{"compound": "tantalum titanium silicide TaTi₃Si₄", "space_group": "Fmmm, no. 69", "method": "DFT-PBE", "average volume per atom [Å³ per atom]": 15.0}
{"compound": "lanthanum aluminum niobium oxide LaAlNb₂O₈", "space_group": "Cm, no. 8", "method": "DFT-r2SCAN", "average bond length from Nb to its 5 closest atoms [Å]": 1.957}
{"compound": "manganese iridium boride MnIrB₄", "space_group": "Pmm2, no. 25", "method": "DFT-PBE", "theoretical band gap [eV]": 0.00}
{"compound": "hafnium germanide Hf₂Ge", "space_group": "I4/mcm, no. 140", "system": "neutral germanium-site vacancy (VGe), 24-atom supercell", "method": "DFT-PBEsol", "average outward displacement of the defect's nearest neighbors [Å]": -0.022, "maximum displacement of a host atom from its unrelaxed position [Å]": 0.049}
{"compound": "potassium tantalate", "space_group": "P4/mmm, no. 123", "system": "neutral oxygen-site vacancy (VO) (site 1 of 2), 30-atom simulation cell, -1% equibiaxial strain parallel to (001)", "method": "HSE03", "remark": "doubtful", "net spin magnetization integrated over the cell [Bohr magnetons]": 0.500, "maximum spin magnetic moment on a single atom [Bohr magnetons]": 0.087}
{"compound": "NaSbSeTe(11-20) slab", "space_group": "R3m, no. 160", "system": "slab thickness = 8.4 Å", "method": "MACE-MPA-0 (machine-learned potential)", "surface energy σ [J m-2]": 0.22}
{"compound": "ordered InAs₀.₂Sb₀.₈(100) slab", "space_group": "I-4m2, no. 119", "system": "slab thickness = 4.7 Å", "method": "DFT-PBE", "CBM depth below vacuum [eV]": 4.00}
{"compound": "tricobalt tetraselenide", "system": "(001) thin film, ~11 Å thick, outermost Se replaced by Te", "method": "DFT-PBEsol", "average nearest-neighbor distance ⟨dNN⟩ [Å]": 2.303, "thickness d from the bottommost to the topmost atom [Å]": 10.27, "nearest-neighbour distance from a substitution site to the rest of the slab [Å]": 2.418}
{"compound": "InGaSeTe", "space_group": "R3m", "system": "Sb substituting for Te, 1 in 7", "method": "PBE+D3(BJ)", "substitution energy E_sub [eV]": 1.05}
{"compound": "NbWS2Se2", "space_group": "P-6m2", "method": "rSCAN", "remark": "doubtful", "near-Fermi-level density of states (DOS, window half-width ≈ 0.4 eV) [states/eV per atom]": 0.365}
{"compound": "Si₄GeC₃", "space_group": "P-43m, no. 215", "method": "DFT-PBE", "remark": "doubtful", "near-Fermi-level density of states (DOS, window half-width ≈ 0.4 eV) [states/eV per atom]": 0.111}
{"compound": "zinc-blende scandium nitride(110) slab", "space_group": "F-43m, no. 216", "system": "slab thickness = 10.3 Å", "measured": "bulk ScN (Fm-3m): band gap 0.9 eV", "method": "DFT-HSE06", "theoretical band gap [eV]": 2.40}
{"compound": "MoSi2-type Hf₂Cu(001) slab", "system": "slab thickness = 16.8 Å", "method": "DFT-r2SCAN", "remark": "doubtful: it includes the strain energy of another functional's geometry", "surface energy σ [J m-2]": 2.82}
{"compound": "tantalum disilicide(001) slab", "space_group": "I4/mmm, no. 139", "system": "slab thickness = 8.2 Å", "method": "DFT-PBE", "surface energy σ [J m-2]": 1.90}
{"compound": "Sb₂O₂BrI", "space_group": "P4mm, no. 99", "method": "PBE+D3(BJ)", "lattice parameter a [Å]": 3.847, "c-axis length [Å]": 8.656, "mass density [g/cm³]": 6.252, "average nearest-neighbor distance ⟨dNN⟩ [Å]": 2.581, "mean spacing of neighbouring layers [Å]": 8.656}
{"compound": "indium gallium aluminum antimonide In₂GaAlSb₄", "space_group": "P-4m2, no. 115", "system": "neutral antisite antimony on the gallium sublattice (SbGa), 32-atom supercell, elemental reference states", "method": "DFT-PBE", "remark": "doubtful", "defect formation enthalpy ΔHf [eV]": 1.02}
{"compound": "fcc nickel(111) slab", "system": "slab thickness = 8.1 Å", "method": "LDA (VWN)", "near-Fermi-level density of states (DOS, window half-width ≈ 0.2 eV) [states/eV per atom]": 1.906, "near-EF spin polarization [%]": -81.15, "maximum spin magnetic moment on a single atom [Bohr magnetons]": 0.697}
{"compound": "SnGe₂SeTe₂", "space_group": "P3m1, no. 156", "system": "antimony atom occupying a germanium lattice site (SbGe) (next to 6 Te), substituted fraction x = 1/8", "method": "DFT-PBEsol", "remark": "doubtful: it includes the strain energy of another functional's geometry", "substitution energy E_sub [eV]": 0.60}
{"compound": "O1-nickel dioxide", "system": "free-standing 2D crystal, layer count 4", "method": "DFT-r2SCAN", "CBM depth below vacuum [eV]": 7.34}
{"compound": "yttrium tantalum niobium oxide Y₂TaNbO₈", "space_group": "C2, no. 5", "system": "neutral yttrium-site vacancy (VY) (site 2 of 2), 24-atom supercell", "method": "TPSS", "net spin magnetization integrated over the cell [Bohr magnetons]": 2.999, "maximum spin magnetic moment on a single atom [Bohr magnetons]": 0.542}
{"compound": "FePtNi2", "space_group": "Imma", "system": "(110) surface, 6.3 Å film", "method": "BLYP", "work function Φ [eV]": 4.72}
{"compound": "Y₂SiGeO₇", "space_group": "Cm, no. 8", "method": "MACE-MPA-0+D3(BJ) (machine-learned potential)", "shear modulus (VRH average) [GPa]": 49.51, "isotropic Young's modulus in the Voigt–Reuss–Hill (VRH) scheme [GPa]": 131.6, "maximum zone-centre phonon frequency ω_max of the modelled cell [1/cm]": 968.6, "ν_VRH": 0.329, "polycrystalline longitudinal sound velocity [km s⁻¹]": 6.725, "transverse acoustic velocity vT in polycrystalline form [km s⁻¹]": 3.396}
{"compound": "rock-salt InAs", "space_group": "Fm-3m", "system": "(001) surface, 11.5 Å film", "method": "DFT (LDA)", "near-Fermi-level density of states (DOS, window half-width ≈ 0.2 eV) [states/eV per atom]": 0.537}
{"compound": "zinc-blende CdS", "space_group": "F-43m", "measured": "volume 24.81 Å³/atom (diffraction)", "method": "WC", "average volume per atom [Å³ per atom]": 24.5}
{"compound": "GeSi₂C₂Sn", "space_group": "P3m1, no. 156", "system": "neutral carbon-site vacancy (VC) (next to 1 Si), 24-atom supercell, elemental reference states", "method": "PET-MAD-S 1.6 (machine-learned potential)", "defect formation enthalpy ΔHf [eV]": 1.19}
{"compound": "hafnium zirconium sulfide Hf₂ZrS₆", "space_group": "R-3, no. 148", "system": "neutral antisite zirconium on the hafnium sublattice (ZrHf), 36-atom supercell", "method": "HSE06@PBE", "theoretical largest energy gap near the Fermi level [eV]": 1.705, "theoretical gap between the highest occupied and lowest unoccupied levels [eV]": 1.705}
{"compound": "CsOs2O6", "space_group": "I41/amd", "system": "N substituting for O, 1 in 24", "method": "DFT-PBEsol", "substitution energy E_sub [eV]": 2.19}
{"compound": "CuZnSe2", "space_group": "R3m", "method": "SevenNet-0 (machine-learned potential)", "average volume per atom [Å³ per atom]": 22.4}
{"compound": "body-centered cubic tungsten", "measured": "shear modulus 150 GPa (soft), Young's modulus 400 GPa (bcc), C11 501 GPa (bcc, single crystal, 298 K), C12 198 GPa (cubic, single crystal, 293 K), C44 160.72 GPa (bcc, single crystal, 300 K, adiabatic)", "method": "DFT (LDA)", "near-Fermi-level density of states (DOS, window half-width ≈ 0.4 eV) [states/eV per atom]": 0.488, "shear modulus (VRH average) [GPa]": 162.9, "isotropic Young's modulus in the Voigt–Reuss–Hill (VRH) scheme [GPa]": 423.4, "stiffness matrix element C11 [GPa]": 583.6, "stiffness matrix element C12 [GPa]": 236.7, "stiffness matrix element C44 [GPa]": 156.2}
{"compound": "Fe₆As₂P", "space_group": "P-6, no. 174", "method": "DFT-r2SCAN", "near-Fermi-level density of states (DOS, window half-width ≈ 0.4 eV) [states/eV per atom]": 0.797, "near-EF spin polarization [%]": -44.13, "maximum spin magnetic moment on a single atom [Bohr magnetons]": 2.687}
{"compound": "ordered Sn₀.₂₅Ge₀.₇₅", "space_group": "P-4m2, no. 115", "system": "neutral native germanium interstitial (Geᵢ), Ge-rich limit, 32-atom supercell", "method": "rev-vdW-DF2", "remark": "doubtful: it includes the strain energy of another functional's geometry", "defect formation enthalpy ΔHf [eV]": 2.76}
{"compound": "Nb-Al-Au compound Nb₆AlAu", "space_group": "Pm-3, no. 200", "method": "DFT-PBEsol", "average volume per atom [Å³ per atom]": 17.2}